ordered Sn₀.₂₅Si₀.₇₅ in P3m1, no. 156; GFN1-xTB (tight binding); atomic volume 24.1 Å3/atom
AlB3As4 in Imm2; PBE+D3(BJ); atomic volume 19.3 Å3/atom
zinc-blende aluminum monophosphide, [110] axis strained uniaxially by -3%; LDA; atomic volume 19.7 Å3/atom
Cd₂CuO₄Sn in P4mm, no. 99; GGA-PBE; atomic volume 14.9 Å3/atom
rutile hafnium(IV) oxide in P4₂/mnm, no. 136; PET-OMat-S+D3(BJ) (machine-learned potential); atomic volume 12.5 Å3/atom; vs measured: HfO2 (P21/c): volume = 11.53 Å³/atom (diffraction)
VFe2Sn in Ama2; GGA-PBE; atomic volume 14.5 Å3/atom; vs measured: VFe2Sn (Fm-3m): volume = 13.23 Å³/atom (diffraction)
AgAlMo2O8 in P2; GGA-PBE; atomic volume 11.5 Å3/atom
K₂S₅Si₃Sr₈ in Fmm2, no. 42, pressure: 1 GPa; r²SCAN; atomic volume 29.0 Å3/atom